vanadium cobalt germanide (VCoGe) (space group P6<sub>3</sub>/mmc, hexagonal) by vdW-DF3-opt1 (remark: doubtful: the average over energy may be far from the value at the Fermi level itself, and can even change the other way) -> DOS within ~0.2 eV of E<sub>F</sub> 1.037 states/eV per atom
BaAg<sub>2</sub> intermetallic (space group P6/mmm, hexagonal) by r²SCAN -> DOS within ~0.2 eV of E<sub>F</sub> 0.371 states/eV per atom, average Fermi velocity 6.382 10⁵ m/s
cubic ZrC, ε_[111] = +1%, uniaxial by GGA-PBEsol -> DOS within ~0.2 eV of E<sub>F</sub> 0.152 states/eV per atom, average Fermi velocity 5.434 10⁵ m/s, strain energy E<sub>s</sub> 1.512 meV/atom, longitudinal stress in uniaxial tension (+) or compression (−) 3.853 GPa
Ag<sub>7</sub>Sn intermetallic (space group Fm-3m, cubic), +0.5% biaxial strain parallel to (111) by DFT-LDA -> DOS within ~0.2 eV of E<sub>F</sub> 0.245 states/eV per atom, strain energy E<sub>s</sub> 0.571 meV/atom, average in-plane stress (σ<sub>xx</sub> + σ<sub>yy</sub>)/2 (tensile > 0) 1.084 GPa
Sr<sub>2</sub>Cd<sub>4</sub>AlInSi<sub>2</sub> (space group C2, monoclinic), at 1.5 gigapascals by OFR2 -> DOS within ~0.2 eV of E<sub>F</sub> 0.221 states/eV per atom
SrFe<sub>2</sub>SiP (space group I4mm, tetragonal), fixed CaFe<sub>2</sub>SiP cell by HSE -> DOS within ~0.2 eV of E<sub>F</sub> 0.327 states/eV per atom
ruthenium copper phosphide (RuCuP) (space group F-43m, cubic), fixed RuPdP cell by HSE -> DOS within ~0.2 eV of E<sub>F</sub> 0.420 states/eV per atom, average Fermi velocity 7.331 10⁵ m/s
TaPt intermetallic (space group P4/mmm, tetragonal) by GGA-PBEsol -> DOS within ~0.2 eV of E<sub>F</sub> 0.540 states/eV per atom, average Fermi velocity 6.586 10⁵ m/s, VRH shear modulus G 129.9 GPa, isotropic Young's modulus in the Voigt–Reuss–Hill (VRH) scheme 336.3 GPa, c<sub>11</sub> 503.0 GPa, c<sub>12</sub> 108.4 GPa
cerium copper germanide (CeCuGe) (space group P6<sub>3</sub>/mmc, hexagonal) by PBEsol+SOC -> DOS within ~0.2 eV of E<sub>F</sub> 2.667 states/eV per atom, maximum spin magnetic moment on a single atom 0.646 μB, largest absolute orbital contribution to an atom's magnetic moment 0.410 μB; vs experimental value: ordered moment 1.11 μB (for Ce, 1.5 K, neutron powder diffraction)
TaRuPtCu (space group Pmmm) by GGA-PBEsol -> DOS within ~0.2 eV of E<sub>F</sub> 0.198 states/eV per atom, average Fermi velocity 4.961 10⁵ m/s, VRH shear modulus G 118.1 GPa, isotropic Young's modulus in the Voigt–Reuss–Hill (VRH) scheme 308.5 GPa, orientationally averaged unscreened plasma frequency 3.445 eV, directionally averaged resistivity–mean free path product 27.34 10⁻¹⁶ Ω m²
AuAgIn<sub>3</sub>Sn intermetallic (space group Pmm2, orthorhombic), at 3 gigapascals by DFT-LDA -> DOS within ~0.2 eV of E<sub>F</sub> 0.361 states/eV per atom
GaAl<sub>4</sub>N<sub>2</sub>As<sub>3</sub> (space group R3m, rhombohedral) by r²SCAN+SOC -> DOS within ~0.2 eV of E<sub>F</sub> 0.037 states/eV per atom